First-principles data

r2SCAN predicts that CuScCl4 in Cmcm, No. 63 has an E_form of -1.77 eV per atom. r2SCANh predicts that RbLi3F4 in I-42m, No. 121 has an E_form of -2.99 eV per atom. PBEsol gives SrNi3 in R-3m, No. 166 an E_form of -0.02 eV per atom. r2SCAN+rVV10 predicts that LiCu3HfS4 in R3m has an E_form of -0.92 eV per atom. HSE06 predicts that EuSeO3 in P-1, No. 2 has an E_form of -1.87 eV per atom. r2SCAN gives VMnOs4Ge2 in P4/mmm, No. 123 an E_form of -0.07 eV per atom. r2SCAN+rVV10 predicts that Mg2PtO4 in Imma, No. 74 has an E_form of -2.03 eV per atom. r2SCAN gives γ′-Ni3Al in Pm-3m an E_form of -0.42 eV per atom. In the lab, it shows a formation enthalpy of -153 kJ/mol, or -0.397 eV/atom (298 K, Knudsen effusion mass spectrometry). PBE predicts that beta-PtO2 in Pnnm, No. 58 has an E_form of -0.48 eV per atom. When PtO2 (phase not stated) is measured, the formation enthalpy is -133.3 kJ/mol. r2SCAN+rVV10 gives PtZn in I4/mmm, No. 139 (treated as non-magnetic) an E_form of -0.33 eV per atom. PBE predicts that Ta3Ni4Be2Si2 in Immm, No. 71 has an E_form of -0.45 eV per atom. HSEsol gives Rb2CuAuCl6 in I4/mmm, No. 139 an E_form of -1.18 eV per atom. r2SCAN gives Fe2S3 in C2/m an E_form of -0.46 eV per atom. r2SCAN gives Fe5As4 in P4mm an E_form of 0.03 eV per atom. r2SCAN gives Ba2IrCd in P63/mmc, No. 194 an E_form of -0.21 eV per atom. r2SCAN+U gives FeF4 in C2/c, No. 15 an E_form of -2.07 eV per atom. HSE06 gives Cs2MoO4 in Fd-3m, No. 227 an E_form of -2.02 eV per atom. As measured, Cs2MoO4 (Pnma) has a formation enthalpy of -1510 kJ/mol, or -2.24 eV/atom (298 K, thermochemical tables). r2SCAN gives Ti5BeTe2 in I4/mcm, No. 140 an E_form of -0.48 eV per atom. r2SCAN gives Ca3SiO in Pm-3m an E_form of -1.64 eV per atom. r2SCAN gives YbPdAl2 in Cmcm, No. 63 (treated as non-magnetic) an E_form of -0.76 eV per atom. PBE gives ScSbO4 in P21/c, No. 14 an E_form of -2.28 eV per atom. r2SCAN predicts that PrCrGe3 in P63/mmc, No. 194 has an E_form of -0.44 eV per atom. r2SCAN predicts that Cd2SiS4 in I-42m, No. 121 has an E_form of -0.80 eV per atom. r2SCAN gives ZrIrPtH7 in C2/m, No. 12 an E_form of -0.24 eV per atom. r2SCAN+U gives Cs3NiO2(O2)2 in P-1 an E_form of -1.11 eV per atom. r2SCAN predicts that Rb2CuTaSe4 in Fddd has an E_form of -1.13 eV per atom. r2SCAN+U gives KFeTi3O8 in Cm, No. 8 an E_form of -2.87 eV per atom. PBE gives LiMnVO4 in Cmcm an E_form of -2.13 eV per atom. r2SCAN+U predicts that BaAgMnV2O8 in Cm, No. 8 has an E_form of -2.29 eV per atom. r2SCAN+rVV10 gives Zr3Pt3Sb4 in I-43d, No. 220 an E_form of -0.91 eV per atom. r2SCAN predicts that Ag2NiO2 in C2/m, No. 12 has an E_form of -0.61 eV per atom. r2SCAN predicts that Hf6Co8Be15 in Fm-3m, No. 225 has an E_form of -0.28 eV per atom.